Calculated properties

PbCuAsS₃ (space group Pmn2₁, #31) was studied in DFT-HSE06, where its theoretical band gap equals 1.8 eV. As measured, it has a band gap of 1.33 eV (295 K).

Within DFT-PBEsol, chalcopyrite LiGaTe₂ is found to have a theoretical band gap of 1.7 eV. When it is measured, the band gap is 2.41 eV (chalcopyrite, single crystal, 298 K).

monoclinic As₂Te₃ was studied in r2SCAN+rVV10, corrected for spin-orbit coupling, where its theoretical band gap equals 0.4 eV. Experimentally, it has a band gap of 1.0 eV (monoclinic, 0 K).

Within DFT-HSE06, K₃SmAs₂S₈ (space group C2/c, #15) (remark: 4f levels left out) is found to have a theoretical band gap of 2.9 eV. When it is measured, the band gap is 2.2 eV (UV/vis/NIR spectroscopy).

Mg3Sb2 (space group P-3m1) (on the r2SCAN+rVV10 structure) was studied in DD-r2SCANH with spin-orbit coupling, where its theoretical band gap equals 0.8 eV. Measurements on it find a band gap of 0.82 eV (hexagonal).

RbInS₂ (space group C2/c, #15) (r2SCAN+rVV10 optimized structure) was studied in DD-r2SCANH with spin-orbit coupling, where its theoretical band gap equals 4.2 eV.

Within an optimally tuned hybrid with spin-orbit coupling, zero-dimensional perovskite Cs4PbBr6 (space group R-3c) (on the r2SCAN+rVV10 structure) is found to have a theoretical band gap of 5.4 eV. When it is measured, the optical gap is 3.9 eV (Pb2+ A-band transition energy).

AlAs was studied in vdW-DF2, where its theoretical band gap equals 1.3 eV. Experiment gives it a band gap of 2.13 eV (zincblende, 300 K).